Simulation summary

compound  space group  case  method  remark  result  measured
TiMoN2  Pmmn  neutral N vacancy, N-rich  r2SCAN meta-GGA  -  defect formation energy 2.60 eV  -
Sr3Au8Sn3  Pnnm  -  r2SCAN meta-GGA  -  volume 23.3 Å³/atom  volume 22.72 Å³/atom (273 K, diffraction)
ScTe5  Cmcm  -  r2SCAN+rVV10  -  volume 33.6 Å³/atom  -
Cs2SiP2  Ibam  -  HSE06 hybrid DFT  -  energy of formation -0.55 eV/atom  -
TiIr  Cmmm  -  r2SCAN meta-GGA  -  density 13.43 g/cm³; energy above competing phases -62 meV/atom; cohesive energy 6.86 eV/atom; states at Fermi level 0.65 per eV per atom  -
La16IrSi11 (100)  P-4  -  r2SCAN meta-GGA  perhaps lowered by a distortion  surface energy 0.96 J/m2  -
Ag16Hg7PdGe8S32  P1  -  r2SCANh  -  energy of formation -0.32 eV/atom  -
BiCdO2Cl  P21/m  -  r2SCAN+rVV10  -  volume 18.5 Å³/atom  volume 18.65 Å³/atom (293 K, diffraction)
BiSb3Te6  R3m  -  HSE06+D3  -  calculated least direct gap 0.27 eV; density 7.22 g/cm³; energy above competing phases 1 meV/atom  BiSb3Te6 (alloy, R-3m): band gap 0.17 eV (FTIR absorption edge)
TiNi4P2  P42/mnm  -  r2SCAN meta-GGA  -  elongation of the equilibrium shape 1; flatness of the equilibrium shape 1.06; mean surface energy of the equilibrium shape 1.874 J/m²; formation energy of a 5 nm particle -0.554 eV per atom; sphericity of the equilibrium shape 0.95  -
BeZnSi2As4  I-4  -  r2SCAN meta-GGA  -  energy of formation -0.28 eV/atom  -
Mg3HgTe4  P-43m  substitutional As on the Te site  r2SCAN+rVV10, against HSE06's band edges  -  defect's acceptor level, above the valence-band top 0.61 eV; defect's deepest level, from the nearer band edge 0.61 eV; peak of the defect's emission 1.01 eV; defect's classical barrier to capture 0.69 eV  -
Na2Ga2S3  C2/m  -  r2SCAN+rVV10  -  calculated band gap 2.46 eV  -
α-V2O5  -  neutral vanadium vacancy, under vanadium-rich conditions  r2SCAN+U  -  defect formation energy 10.52 eV  -
La24In7GaO48  Cm  -  r2SCANh  -  calculated band gap with spin-orbit coupling 4.20 eV; density 6.33 g/cm³; energy above competing phases 28 meV/atom  -
ZnGa2SiN4  I-42m  -  r2SCAN meta-GGA  -  bulk modulus 207 GPa  -